crystal; space group; system; method; remark; result; experimental value
fcc Ir; Fm-3m; -0.8% biaxial strain in the (111) plane; r2SCAN+D3(BJ); -; atomic volume 13.9 Å³/atom; unstrained Ir (Fm-3m): volume 14.15 Å³/atom (diffraction)
TiNbAgAl5; P4/mmm; -; PET-OMat-S (machine-learned potential); -; "elastic constant C44 64.16 GPa; Voigt-Reuss-Hill Poisson ratio ν_VRH 0.255; v_L (polycrystal) 6.439 km s⁻¹; isotropic aggregate V_S 3.694 km s⁻¹; Debye temperature derived from elastic moduli 480.1 K"; -
CaMg₂Bi₂; P3̄m1; at 1 GPa; DSH; -; theoretical minimum vertical band gap 1.153 eV; -
SrPdCu₂; R3̄m; on the lattice of SrAgCu2; LDA+SOC; -; mean Fermi speed 6.483 10⁵ m/s; -
WGeSi; P4/mmm; -; PET-OMat-S (machine-learned potential); -; formation energy from the elements -0.10 eV atom⁻¹; -
CaMgAl₄; F4̄3m; -; LDA; -; D(E) averaged from about 0.2 eV below to about 0.2 eV above E_F 0.440 states/eV per atom; -
MgScPtCu; F4̄3m; -; HISS; -; "D(E) averaged from about 0.2 eV below to about 0.2 eV above E_F 0.429 states/eV per atom; mean Fermi speed 8.033 10⁵ m/s"; -
MgLu₂IrO₆; R3̄; -; PBEsol; -; frequency of the lowest Γ-point optical mode (negative values denote imaginary frequencies) 104.6 cm⁻¹; -
CsTlIn₂Br₄; P2/m; -; PET-OMat-S (machine-learned potential); -; atomic volume 41.1 Å³/atom; -
SrCa; R3̄m; -; SOGGA11; -; "D(E) averaged from about 0.2 eV below to about 0.2 eV above E_F 1.399 states/eV per atom; mean Fermi speed 4.157 10⁵ m/s; Drude plasma energy ħω_p averaged over directions 4.117 eV; bare in-plane plasma frequency ω_p,ab 4.118 eV; Drude plasma energy ħω_p along the c axis 4.115 eV; ρ_0λ averaged over transport directions 14.61 10⁻¹⁶ Ω m²"; -
LaLuCu2O2Se2; P4mm; -2% biaxial strain in the (100) plane; r2SCAN+D4; without LO-TO splitting; highest optical phonon frequency at Γ 512 cm⁻¹; -
TiSnS₄; P3̄m1; -; PBEsol on HSE06 bands+SOC; doubtful; "300 K electron mobility averaged over x, y and z 16.00 cm²/(V s); ab-plane electron mobility μ_e at T = 300 K 21.76 cm²/(V s); electron mobility along the c axis at 300 K 4.491 cm²/(V s); directionally averaged electron mobility in the plane of the applied strain at T = 300 K 21.76 cm²/(V s); μ_n (300 K, normal to strain plane) 4.491 cm²/(V s); hole mobility at 300 K averaged over x, y and z 43.95 cm²/(V s)"; -